DFT results

[AM05] FNZr(110) surface in F-43m, No. 216, 7.3 Å thin film: ionization energy = 5.1 eV
[HSE06] Al2CaSi2, (11-20) slab, thickness of about 8 Å, with substitution of the outermost Ca by Mg: ionization energy = 4.5 eV
[PBE+D3(BJ)] ordered In0.5Ga0.5Se in Cm, No. 8, two-dimensional crystal, 2-layer-thick film: ionization energy = 5.5 eV
[PBEsol] NaInSeTe in C2/m, (100) surface, 12.0 Å film: ionization energy = 5.7 eV
[RPBE+D3] ordered In0.25Ga0.75Se in Cm, No. 8, two-dimensional crystal, 2-layer-thick film (remark: doubtful): ionization energy = 5.4 eV
[LDA] ordered Mg0.5Zn0.5F2(100) surface in Cmmm, No. 65, 6.5 Å thin film: ionization energy = 9.5 eV
[HSE06@PBE] BiS3Sb in P21/m, No. 11, two-dimensional crystal, 2-layer-thick film: ionization energy = 6.1 eV
[revPBE] ordered In0.5Al0.5Sb(11-20) surface in P3m1, No. 156, 8.9 Å thin film: ionization energy = 4.7 eV
[PBEsol] tetragonal O2Zr(100) surface, 5.4 Å thin film: ionization energy = 4.7 eV
[LDA] β-Ge3N4 in P63/m, (0001) surface, 7.8 Å film: ionization energy = 6.3 eV
[PBE] ordered Cd0.5Hg0.5Se0.5Te0.5(11-20) surface in P3m1, No. 156, 8.9 Å thin film: ionization energy = 5.4 eV
[r²SCAN] zinc-blende GaSb in F-43m, (110) surface, 8.8 Å film: ionization energy = 4.7 eV; vs experiment: ionisation energy = 4.91 eV ((110) face)
[PBE0@PBE] CdI2-type Se2Sn, two-dimensional crystal, 5-layer-thick film: ionization energy = 6.6 eV
[r²SCAN] rock-salt NaCl in Fm-3m, (001) surface, 8.4 Å film: ionization energy = 7.0 eV; vs experiment: NaCl (Fm-3m): ionisation energy = 8.54 eV (photoelectric threshold)
[PBEsol] Al3NPAs in P3m1, (11-20) surface, 3.7 Å film: ionization energy = 5.6 eV
[r²SCAN] In3N6Sc2Y(100) surface in C2/m, No. 12, 7.0 Å thin film: ionization energy = 4.3 eV
[RPBE] ordered Sr0.5Ca0.5Br2(11-20) surface in R-3m, No. 166, 7.8 Å thin film: ionization energy = 5.6 eV
[PBE] Hf2S5SeZr, two-dimensional crystal: ionization energy = 6.0 eV
[PBE] ordered Mg0.5CdZn0.5SO(110) surface in Amm2, No. 38, 5.2 Å thin film: ionization energy = 5.4 eV
[HSE06@PBE] orthorhombic AsZn(010) surface, 11.0 Å thin film: ionization energy = 5.2 eV
[HSE06] In4Ga2TeSe5, sheet: ionization energy = 6.0 eV
[PBE] LuNbO4(001) surface in P2/c, No. 13, 7.8 Å thin film: ionization energy = 7.3 eV
[LDA] HfS4Sn in P2/m, No. 10, two-dimensional crystal, 1-layer slab: ionization energy = 6.7 eV
[optB88-vdW] SSr, (110) slab, thickness of about 8 Å, with substitution of the outermost Sr by Sn: ionization energy = 5.4 eV
[PBE] AlGa2P3(11-20) surface in P3m1, No. 156, 7.8 Å thin film: ionization energy = 5.5 eV
[HSE06@PBE] corundum-type In2O3(0001) surface in R-3c, No. 167, 9.7 Å thin film: ionization energy = 7.7 eV; vs experiment: In2O3 (Ia-3): ionisation energy = 8.15 eV
[PBE+D3] AlGaO3(0001) surface in R-3, No. 148, 17.9 Å thin film: ionization energy = 6.6 eV
[PBE] GeMnP2Se6 in C2, No. 5, two-dimensional crystal, 2-layer-thick film: ionization energy = 4.9 eV
[vdW-DF-C09] CdMgO3Zn(11-20) surface in P3m1, No. 156, 5.0 Å thin film: ionization energy = 5.3 eV
[PBE+D3] ordered Mg0.25Zn0.75O(010) surface in Cm, No. 8, 4.9 Å thin film: ionization energy = 5.8 eV
[PBE+D3(BJ)] Cu2InAlO4 in P-3m1, (10-10) surface, 13.3 Å film: ionization energy = 4.9 eV
[HSE06@PBE] PbF2 in Fm-3m, (111) surface, 13.6 Å film: ionization energy = 7.6 eV